Experimentally, unstrained NdSe (cubic, Fm-3m) has an ordered moment of 1.57 μB (for Nd, 4.2 K). Calculations on neodymium monoselenide (Fm-3m) (fixed NdTe cell) with LDA (VWN) yield a mean magnitude of the group velocity on the Fermi surface of 0.282 10⁵ m/s, a spin polarisation near the Fermi level of 97.25 % and a maximum local spin moment of 3.609 Bohr magnetons.
With r2SCAN meta-GGA, we obtain for α-Zr (P63/mmc) (-1.5% biaxial strain in the (10-10) plane) (remark: doubtful) a mean magnitude of the group velocity on the Fermi surface of 3.425 10⁵ m/s.
With AM05, we obtain for AuNiSeTe (R3m) (external pressure of 12 GPa) a mean magnitude of the group velocity on the Fermi surface of 6.642 10⁵ m/s.
With DFT (PBEsol), we obtain for PtCoO2 (R-3m) (+0.75% biaxial strain in the (11-20) plane) (remark: doubtful) a mean magnitude of the group velocity on the Fermi surface of 6.042 10⁵ m/s.
With r2SCAN meta-GGA, we obtain for TaSiCSn (Pmm2) (remark: doubtful) a mean magnitude of the group velocity on the Fermi surface of 3.335 10⁵ m/s.
Calculations on ZrHfN2 (P-6m2) with PW91 (remark: doubtful) yield a mean magnitude of the group velocity on the Fermi surface of 4.635 10⁵ m/s.
With DFT (PBEsol), we obtain for α-Ta2C (P-3m1) (-2% biaxial strain in the (0001) plane) (remark: doubtful) a mean magnitude of the group velocity on the Fermi surface of 3.884 10⁵ m/s.
Calculations on arsenic (Pm-3m) with DFT-LDA yield a mean magnitude of the group velocity on the Fermi surface of 16.42 10⁵ m/s.
With DFT (PBE), we obtain for L12 Ag3Mg (Pm-3m) (remark: doubtful) a mean magnitude of the group velocity on the Fermi surface of 12.02 10⁵ m/s.
Calculations on MnNi (R-3m) (fixed RuNi cell) with DFT (PBEsol) yield a mean magnitude of the group velocity on the Fermi surface of 2.362 10⁵ m/s.
Calculations on LiGa3 (Pm-3m) with DFT (PBEsol) (remark: doubtful) yield a mean magnitude of the group velocity on the Fermi surface of 12.37 10⁵ m/s.
With rSCAN, we obtain for NbMo2 (P-3m1) ((0001) plane strained biaxially by +2.4%) (remark: doubtful) a mean magnitude of the group velocity on the Fermi surface of 7.493 10⁵ m/s.
Calculations on Ag2Hg (P6/mmm) with PBE+D3(BJ) (remark: doubtful) yield a mean magnitude of the group velocity on the Fermi surface of 10.80 10⁵ m/s.
With DFT (PBEsol), we obtain for Fe2PBr (R-3m) a mean magnitude of the group velocity on the Fermi surface of 1.476 10⁵ m/s and a maximum local spin moment of 1.007 Bohr magnetons.
Calculations on CuGaS2 (P3m1) (+1% biaxial strain in the (10-10) plane) with DFT-LDA yield a mean magnitude of the group velocity on the Fermi surface of 2.307 10⁵ m/s.
In experiments on TiCo2Sn (Fm-3m), the ordered moment is 1.03 μB (for Co, Moment per Co). With DFT-LDA, we obtain for Heusler TiCo2Sn (Fm-3m) a mean magnitude of the group velocity on the Fermi surface of 2.007 10⁵ m/s and a maximum local spin moment of 0.861 Bohr magnetons.
With DFT (PBE), we obtain for EuSnNSb (P3m1) a mean magnitude of the group velocity on the Fermi surface of 3.325 10⁵ m/s and a maximum local spin moment of 6.563 Bohr magnetons.
Calculations on tungsten triselenide (Pm-3m) with DFT (PBE) (remark: doubtful) yield a mean magnitude of the group velocity on the Fermi surface of 5.330 10⁵ m/s.
Calculations on CuGaOSe (P3m1) with DFT (PBE) (remark: doubtful) yield a mean magnitude of the group velocity on the Fermi surface of 3.272 10⁵ m/s.
With DFT (PBEsol), we obtain for alpha′-Ag3In (Pm-3m) (remark: doubtful) a mean magnitude of the group velocity on the Fermi surface of 12.47 10⁵ m/s.
With DFT (PBEsol), we obtain for L12 PtNi3 (remark: doubtful) a mean magnitude of the group velocity on the Fermi surface of 2.254 10⁵ m/s.
Calculations on CuAu-type LiBi with r2SCAN+SOC yield a mean magnitude of the group velocity on the Fermi surface of 10.79 10⁵ m/s.
With LAK, we obtain for YGa3 (Pm-3m) (on the lattice of ScGa3) (remark: doubtful) a mean magnitude of the group velocity on the Fermi surface of 7.174 10⁵ m/s.
Calculations on CsCl-type lithium auride (Pm-3m) with PW91 (remark: doubtful) yield a mean magnitude of the group velocity on the Fermi surface of 9.327 10⁵ m/s.